DFT results

- WMoS2Te2, two-dimensional crystal: LDA computed smallest direct gap 1.263 eV
- MgZn4S5 (R3m, rhombohedral), +3% biaxial strain in the (0001) plane, other dimensions held: PBE0 computed smallest direct gap 3.698 eV
- Ca2ZnN2 (I4/mmm, tetragonal), +2.4% uniaxial strain along [110]: GGA-PBE (remark: doubtful) static permittivity 17
- Zr2WMoN4 (Cm): r²SCAN volume 11 Å³ per atom
- YScIn2N4 (Pm), +3% biaxial strain in the (001) plane: r²SCAN volume 13 Å³ per atom
- NbMoTe4 (P-6m2): r²SCAN density of states within about 0.2 eV of the Fermi level 0.516 states/eV per atom
- LaYFe2O6 (P4/mmm): GGA-PBE volume 11 Å³ per atom
- lonsdaleite Ge: GFN1-xTB (tight binding) elastic constant C44 27.66 GPa, Poisson's ratio (Hill average) 0.305, Vickers hardness (empirical estimate) 4.758 GPa, longitudinal speed of sound in a polycrystal 4.761 km/s, transverse speed of sound in a polycrystal 2.522 km/s, elastic Debye temperature 289.6 K [measured: Ge (Fd-3m): Poisson's ratio = 0.207 (isotropic average of measured elastic constants), microindentation hardness = 7.644 GPa, longitudinal speed of sound = 5400 m/s, or 5.4 km/s (low frequency), transverse speed of sound = 3.26 km/s, Debye temperature = 374 K]